{"formula": "tetragonal Cd2Al5", "sg": "I4/mmm", "case": "Cd-site Ag, 1 in 10", "xc": "DFT-PBEsol", "a-axis length [Å]": 2.916, "c-axis length [Å]": 29.22, "⟨dNN⟩ (dopant site, 12-fold coordination) [Å]": 2.930, "per-atom volume change ΔV/V0 [%]": -0.991}
{"formula": "hexagonal Au2InGa2", "sg": "P63/mmc", "xc": "DFT-r2SCAN", "a-axis length [Å]": 4.216, "c-axis length [Å]": 13.09, "experimental value": "a = 4.21, c = 12.986 Å (single crystal, 293 K, single-crystal X-ray diffraction)"}
{"formula": "hexagonal titanium monoarsenide", "sg": "P63/mmc", "case": "As-site Ge (site 1 of 2), 1 in 16", "xc": "DFT-PBE", "a-axis length [Å]": 3.651, "c-axis length [Å]": 12.12, "⟨dNN⟩ (dopant site, 6-fold coordination) [Å]": 2.557, "per-atom volume change ΔV/V0 [%]": 0.063}
{"formula": "Al3GaO6", "sg": "R3", "case": "Sc substituting for Al (site 3 of 3), 1 in 12", "xc": "DFT-PBEsol", "a-axis length [Å]": 4.865, "c-axis length [Å]": 13.24, "⟨dNN⟩ (dopant site, 6-fold coordination) [Å]": 2.065, "per-atom volume change ΔV/V0 [%]": 2.258}
{"formula": "antimony tritelluride", "case": "free-standing 2D crystal", "xc": "DFT-r2SCAN", "a-axis length [Å]": 4.294, "thickness excluding van der Waals radii [Å]": 7.370}
{"formula": "D022 titanium trialuminide", "sg": "I4/mmm", "xc": "DFT-PBE", "a-axis length [Å]": 3.846, "c-axis length [Å]": 8.613, "D_calc [g/cm^3]": 3.358, "mean nearest-neighbour distance [Å]": 2.719, "shortest interatomic contact [Å]": 2.719, "experimental value": "a = 3.849 Å (tetragonal), density 3.36 g/cm³"}
{"formula": "CaLi2", "case": "(10-10) film, about 11 Å thick", "xc": "DFT-PBEsol", "a-axis length [Å]": 6.129, "lattice parameter b [Å]": 10.01, "mean nearest-neighbour distance [Å]": 3.171, "thickness excluding van der Waals radii [Å]": 8.773}
{"formula": "Al4SiO8", "sg": "C2/m", "xc": "DFT-PBE", "a-axis length [Å]": 11.94, "lattice parameter b [Å]": 2.894, "c-axis length [Å]": 9.148, "β (conventional cell) [deg]": 125.4}
{"formula": "chalcopyrite-type zinc germanium diphosphide", "case": "Ge-site Si, 1 in 8", "xc": "DFT (LDA)", "a-axis length [Å]": 5.381, "c-axis length [Å]": 10.59, "⟨dNN⟩ (dopant site, 4-fold coordination) [Å]": 2.256, "per-atom volume change ΔV/V0 [%]": -0.571}
{"formula": "orthorhombic tantalum(V) oxide", "sg": "Pmmn", "case": "O-site N (site 2 of 3), 10% N", "xc": "DFT-PBEsol", "a-axis length [Å]": 3.850, "lattice parameter b [Å]": 13.04, "c-axis length [Å]": 3.885, "⟨dNN⟩ (dopant site, 2-fold coordination) [Å]": 1.970, "per-atom volume change ΔV/V0 [%]": 0.796}
{"formula": "tetragonal ordered Sn0.5Si0.5O2", "sg": "I41/amd", "case": "Sn-site Ta, 25% Ta", "xc": "DFT-PBE", "a-axis length [Å]": 6.624, "c-axis length [Å]": 6.113, "⟨dNN⟩ (dopant site, 8-fold coordination) [Å]": 2.142, "per-atom volume change ΔV/V0 [%]": 1.618}
{"formula": "21R-carborundum", "sg": "R3m", "xc": "DFT-PBE", "a-axis length [Å]": 3.095, "c-axis length [Å]": 53.14, "experimental value": "a = 3.073, c = 52.78 Å (21R, 300 K)"}
{"formula": "Mg4SnGeSi2N8", "sg": "P1", "xc": "DFT-PBEsol", "a-axis length [Å]": 5.157, "lattice parameter b [Å]": 5.473, "c-axis length [Å]": 6.637}
{"formula": "cubic dicopper oxide", "sg": "Pn-3m", "xc": "DFT-PBEsol", "a-axis length [Å]": 4.225, "D_calc [g/cm^3]": 6.300, "mean nearest-neighbour distance [Å]": 1.830, "shortest interatomic contact [Å]": 1.830, "experimental value": "a = 4.27 Å (cuprite), density 6.1 g/cm³"}
{"formula": "cubic Li4Zn4As3P", "sg": "P-43m", "case": "Zn-site Cd, 1 in 8", "xc": "DFT-PBEsol", "a-axis length [Å]": 5.876, "⟨dNN⟩ (dopant site, 4-fold coordination) [Å]": 2.630, "per-atom volume change ΔV/V0 [%]": 2.457}
{"formula": "C15 YIr2", "case": "Ir-site Pd, 1 in 16", "xc": "DFT-r2SCAN", "a-axis length [Å]": 7.553, "⟨dNN⟩ (dopant site, 6-fold coordination) [Å]": 2.697, "per-atom volume change ΔV/V0 [%]": 0.177}
{"formula": "trigonal HfPtSe3Te", "sg": "P3m1", "case": "Hf-site Zr, 1 in 4", "xc": "PBE+D3(BJ)", "a-axis length [Å]": 3.795, "c-axis length [Å]": 11.35, "⟨dNN⟩ (dopant site, 6-fold coordination) [Å]": 2.709, "per-atom volume change ΔV/V0 [%]": -0.240}
{"formula": "monoclinic K2NaInP2", "sg": "C2/c", "case": "In-site Pb, 1 in 4", "xc": "DFT-PBE", "a-axis length [Å]": 9.493, "lattice parameter b [Å]": 15.11, "c-axis length [Å]": 6.698, "⟨dNN⟩ (dopant site, 4-fold coordination) [Å]": 2.799, "per-atom volume change ΔV/V0 [%]": 1.989}
{"formula": "bcc molybdenum", "xc": "DFT-PBE", "a-axis length [Å]": 3.159, "experimental value": "a = 3.146 Å (X-ray powder camera)"}
{"formula": "cristobalite-type boron arsenate", "xc": "DFT-r2SCAN", "a-axis length [Å]": 4.495, "c-axis length [Å]": 6.824, "experimental value": "a = 4.466, c = 6.814 Å (diffraction)"}
{"formula": "cubic strontium titanium oxide", "sg": "Pm-3m", "case": "Ti-site Hf, 1 in 7", "xc": "DFT-PBEsol", "a-axis length [Å]": 3.925, "⟨dNN⟩ (dopant site, 6-fold coordination) [Å]": 2.032, "per-atom volume change ΔV/V0 [%]": 2.279}
{"formula": "tetragonal Ta4N4SeS3", "sg": "I4mm", "xc": "DFT-PBEsol", "a-axis length [Å]": 5.024, "c-axis length [Å]": 12.21}
{"formula": "monoclinic TeSe", "sg": "C2", "xc": "DFT-PBEsol", "a-axis length [Å]": 13.26, "lattice parameter b [Å]": 4.143, "c-axis length [Å]": 7.208, "D_calc [g/cm^3]": 6.192, "mean nearest-neighbour distance [Å]": 2.665, "β (conventional cell) [deg]": 122.9}
{"formula": "orthorhombic ordered Ga0.5Al0.5As", "sg": "Pmn21", "case": "As-site Si (next to 3 Al and 1 Ga), 1 in 16", "xc": "DFT-r2SCAN", "a-axis length [Å]": 4.014, "lattice parameter b [Å]": 8.024, "c-axis length [Å]": 5.674, "⟨dNN⟩ (dopant site, 4-fold coordination) [Å]": 2.414, "per-atom volume change ΔV/V0 [%]": 0.074}
{"formula": "A15 Ti3Sb", "case": "Sb-site In, 1 in 8", "xc": "DFT-PBEsol", "a-axis length [Å]": 5.156, "⟨dNN⟩ (dopant site, 12-fold coordination) [Å]": 2.906, "per-atom volume change ΔV/V0 [%]": 0.260}
{"formula": "cristobalite-type boron orthophosphate", "sg": "I-4", "case": "B-site Zn, 12.5% Zn", "xc": "DFT-r2SCAN", "a-axis length [Å]": 4.425, "c-axis length [Å]": 6.694, "⟨dNN⟩ (dopant site, 4-fold coordination) [Å]": 1.865, "per-atom volume change ΔV/V0 [%]": 3.763}
{"formula": "HfSnS4", "sg": "P3m1", "xc": "r2SCAN+D3(BJ)", "a-axis length [Å]": 3.641, "c-axis length [Å]": 11.88}
{"formula": "orthorhombic LaAsTe", "sg": "Pnma", "case": "As-site Se, 25% Se", "xc": "DFT-PBEsol", "a-axis length [Å]": 7.745, "lattice parameter b [Å]": 4.252, "c-axis length [Å]": 10.13, "⟨dNN⟩ (dopant site, 2-fold coordination) [Å]": 2.542, "per-atom volume change ΔV/V0 [%]": 1.258}
{"formula": "tetragonal lanthanum copper oxyselenide", "sg": "P4/nmm", "xc": "DFT-r2SCAN", "a-axis length [Å]": 4.054, "c-axis length [Å]": 8.814, "D_calc [g/cm^3]": 6.817, "mean nearest-neighbour distance [Å]": 2.440, "shortest interatomic contact [Å]": 2.374, "experimental value": "a = 4.067, c = 8.801 Å"}
{"formula": "Ba2SrHf3O9", "sg": "Cmmm", "case": "Cl substituting for O (site 4 of 4), 1 in 18", "xc": "DFT-PBE", "a-axis length [Å]": 6.041, "lattice parameter b [Å]": 18.05, "c-axis length [Å]": 4.193, "⟨dNN⟩ (dopant site, 2-fold coordination) [Å]": 2.515, "per-atom volume change ΔV/V0 [%]": 3.677}
{"formula": "cubic ordered Cd0.25Hg0.75Te", "sg": "P-43m", "case": "Cd-site Li, 1 in 4", "xc": "DFT-r2SCAN", "a-axis length [Å]": 6.541, "⟨dNN⟩ (dopant site, 4-fold coordination) [Å]": 2.729, "per-atom volume change ΔV/V0 [%]": -1.596}
{"formula": "simple cubic germanium", "xc": "DFT-PBE", "a-axis length [Å]": 2.711, "D_calc [g/cm^3]": 6.053, "mean nearest-neighbour distance [Å]": 2.711, "Ge–neighbour distance averaged over the 6 closest atoms [Å]": 2.711, "experimental value": "Ge (Fd-3m): density 5.36 g/cm³ (298 K)"}